With PBEsol, we obtain for tetragonal SrHfO3 (#140) (-2.25% biaxial strain in the (001) plane) a V/N of 13.1 A^3/atom.
Calculations on wurtzite MgO (#186) (+1.5% biaxial strain in the (11-20) plane) with PBEsol yield a V/N of 12.0 A^3/atom. When unstrained MgO (Fm-3m) is measured, the volume is 9.35 Å³/atom (300 K, diffraction).
Calculations on ReMoO6 (#128) with PBE (remark: doubtful: the cells may differ in a second way, such as a distortion that only some of them made, so their differences needn't come from the stated change) yield a V/N of 13.7 A^3/atom.
With SevenNet-l3i5+D3(BJ) (machine-learned potential), we obtain for In2Al3As5 (C2) (-2% biaxial strain in the (001) plane) a V/N of 24.5 A^3/atom.